DFT results

- Sr2CrTaO6 (I4/m): PET-OMat-S (machine-learned potential) (remark: not the ground state) volume 12.7 Å³/atom
- Li4OBr2 (I4/mmm), +1% biaxial strain in the (110) plane: r2SCAN-L (remark: doubtful: the differences between the cells may be largely numerical noise or rounding) energy relative to the unstrained cell -0.172 meV/atom
- CsYHgSe3 (Cmcm), +0.75% uniaxial strain along [010]: DFT-HSE06 lattice constant a 4.270 Å, lattice constant b 16.39 Å, lattice constant c 11.09 Å, density 5.642 g/cm³, mean distance to the nearest neighbour 2.855 Å, shortest distance from Cs to its first shell of neighbours 3.703 Å; vs expt.: CsYHgSe3 (Cmcm): a = 4.223, b = 15.839, c = 10.997 Å (153 K, diffraction, on the paper's own axes); unstrained CsYHgSe3 (orthorhombic, Cmcm): density = 5.954 g/cm³ (single crystal, 153 K, calculated from X-ray cell)
- Ga2Al2BAs5 (R3m), -3.6% uniaxial strain along [0001], other dimensions held: mBEEF calculated smallest direct gap 0.527 eV